{"formula": "AlKSiO4", "sg": "I-4", "xc": "mBEEF", "directional harmonic mean hole mass ⟨1/m_h*⟩⁻¹ [m_0]": 2.464, "median of the optical transition energies [eV]": 13.92}
{"formula": "TlHBr2", "sg": "I4/mcm", "xc": "DFT (PBEsol)", "calculated smallest direct gap [eV]": 2.051}
{"formula": "PdCs2TeO6", "sg": "P-3m1", "xc": "DFT-LDA", "heat of formation [eV/atom]": -1.44}
{"formula": "Mg2Pt9Ru", "sg": "P4/mmm", "xc": "r²SCAN+SOC", "average DOS within approximately ±0.4 eV of the Fermi level [states/eV per atom]": 0.890}
{"formula": "Co7Ti2", "sg": "Fmmm", "xc": "DFT (PBEsol)", "polycrystalline longitudinal sound velocity [km s⁻¹]": 6.139, "shear sound speed (polycrystalline) [km s⁻¹]": 2.972, "elastic Debye temperature θ_D [K]": 441.3}
{"formula": "AgRbSiBr6", "sg": "P312", "xc": "DFT (PBEsol)", "B_0 [GPa]": 14}
{"formula": "p-chloranil (C6Cl4O2)", "case": "biaxially strained by +1.5% in the (001) plane, cell otherwise fixed", "xc": "HSE06+D3", "calculated energy gap [eV]": 2.61}
{"formula": "Ni3Tl2Se4", "sg": "Fmmm", "case": "strained +3.6% in shear between [010] and [100]", "xc": "HSE12", "calculated energy gap [eV]": 1.26}
{"formula": "Ti2TaS2Se4", "sg": "Cm", "xc": "r²SCAN+D3(BJ)", "mean atomic volume [Å3/atom]": 21.1}
{"formula": "Nb7Cr3", "sg": "C2/m", "xc": "HISS", "average DOS within approximately ±0.2 eV of the Fermi level [states/eV per atom]": 0.827}
{"formula": "Ti3HfC2N2", "sg": "Pmmm", "case": "(001) plane strained biaxially by +1%", "xc": "DFT (PBEsol)", "mean atomic volume [Å3/atom]": 10.4}
{"formula": "C7H5Sb", "sg": "Pc", "xc": "HSE06+D3", "mean atomic volume [Å3/atom]": 13.9}
{"formula": "Al15La3Ge5O37", "sg": "Cc", "xc": "HSE06 hybrid DFT", "crystal density [g/cc]": 4.786, "average nearest-neighbor distance [Å]": 1.810, "lattice parameter a [Å]": 22.62, "unit-cell parameter b [Å]": 11.17, "unit-cell parameter c [Å]": 9.837, "angle between the a and c axes of the conventional cell [deg]": 97.22}
{"formula": "Sn3Ni4Sb", "sg": "Cm", "xc": "SevenNet-0 (machine-learned potential)", "mean atomic volume [Å3/atom]": 17.4}
{"formula": "Ga2Ir4Ca4SiGe", "sg": "I4mm", "xc": "HSE06 hybrid DFT", "mean atomic volume [Å3/atom]": 20.6}
{"formula": "Po (polonium)", "sg": "P3221", "xc": "DFT (PBEsol)", "lowest Γ-point phonon frequency excluding acoustic modes (imaginary reported as negative) [1/cm]": 46.29}
{"formula": "Mg2Ge3ZnO6", "sg": "Pm", "case": "in the Mg2Sn3ZnO6 lattice", "xc": "r2SCAN meta-GGA", "calculated energy gap [eV]": 1.60}
{"formula": "ZnIr4Co", "sg": "P4/mmm", "case": "in the CoPt4Zn lattice", "xc": "rVV10", "average DOS within approximately ±0.2 eV of the Fermi level [states/eV per atom]": 1.135, "electron spin polarization in an energy window around E_F [%]": -0.72, "maximum atom-resolved spin moment [μ_B]": 1.494, "element-resolved orbital moment for the most magnetic element [μ_B]": 0.102}
{"formula": "Cu2La2O5", "sg": "Pbam", "case": "(100) plane strained biaxially by -0.8%", "experimental value": "unstrained Cu2La2O5 (Pbam): volume 12.52 Å³/atom (296 K, diffraction)", "xc": "r2SCAN meta-GGA", "mean atomic volume [Å3/atom]": 12.3}
{"formula": "PtVSe2Te2", "sg": "P-6m2", "xc": "DFT-LDA", "magnetic moment per atom [μ_B/atom]": 0.02}
{"formula": "Ag2Cs3Cl3IBr", "sg": "I-4m2", "xc": "r2SCAN meta-GGA", "directional harmonic mean hole mass ⟨1/m_h*⟩⁻¹ [m_0]": 0.785}
{"formula": "Co2RuNiCu3", "sg": "Fmm2", "case": "I4mm order with 0% unlike pairs", "xc": "DFT (PBEsol)", "magnetic moment per atom [μ_B/atom]": 0.45}
{"formula": "CrLaCl2F4", "sg": "I4/mmm", "case": "AFM, alternating (001) planes", "xc": "PBE0", "calculated energy gap [eV]": 5.02}
{"formula": "NbSI2", "sg": "C2", "xc": "rev-vdW-DF2", "mean atomic volume [Å3/atom]": 31.0}